Computed values

PtCePO (P4/nmm) was studied in PBEsol, where its optical reflectivity at a wavelength of 589 nm equals 30.82 %, its index of refraction at 589 nm equals 1.485, its k at 589 nm equals 1.553 and its k at 193 nm equals 1.568.
Within OFR2, La4GeTeSe2 (I4/mmm) (remark: doubtful: it includes the strain energy of another functional's geometry) is found to have a ΔEf of -1.8 eV per atom.
PdAu5Zn4 (Cmmm) was studied in r2SCAN, where its average volume per atom equals 16 A^3/atom.
Pd3V (P63/mmc) was studied in PBEsol, where its average volume per atom equals 14 A^3/atom. Experimentally, Pd3V (I4/mmm) has a volume of 14.34 Å³/atom (diffraction).
Within HSE06, Al2Cd3Sr (P6/mmm) is found to have a ΔEf of -0.1 eV per atom.
Within HSE06, MnMgCl6 (P312) (remark: doubtful: it includes the strain energy of another functional's geometry) is found to have a ΔEf of -1.1 eV per atom.
Within SevenNet-l3i5 (machine-learned potential), Al3Cu3Pd4Ni2 (P3m1) is found to have an elastic stiffness c11 of 208.7 GPa, an elastic stiffness c12 of 146.7 GPa, an elastic stiffness c13 of 112.5 GPa, an elastic stiffness c33 of 258.3 GPa and an elastic stiffness c44 of 4.63 GPa.
InRbI4O12 (C2) (-0.5% biaxial strain in the (001) plane) was studied in r2SCAN, where its strain-induced change in total energy equals 0.277 meV per atom and its mean in-plane stress (negative in compression) equals -0.260 GPa.
CuPtRh6 (C2/m) was studied in HSE06, where its theoretical band gap equals 0.0 eV.
Within r2SCAN, Fe2Pr2O3Se2 (I4/mmm) is found to have an average volume per atom of 17 A^3/atom.
Ir7Ni (I4/mmm) (on the lattice of NiCu7) was studied in r2SCAN, where its bulk modulus K equals 880 GPa.
Within LC-ωPBE, Sr3AsClBr2 (P4/mmm) (-1% biaxial strain in the (001) plane) is found to have a theoretical band gap of 7.1 eV.
Cd3MgS2Se2 (R3m) was studied in HSE06, where its theoretical band gap equals 1.8 eV.
1T-MoSe2 was studied in rev-vdW-DF2, where its average volume per atom equals 20 A^3/atom.
Within r2SCAN, KMgBi (P4/nmm) (remark: without LO-TO splitting) is found to have a top zone-centre optical mode of 253 cm⁻¹.
AgReF6 (R-3) was studied in OFR2, where its near-Fermi-level density of states (DOS, window half-width ≈ 0.2 eV) equals 0.804 states/eV per atom, its DOS spin polarization near EF equals 100 % and its maximum site-projected spin moment equals 1.699 μ_B.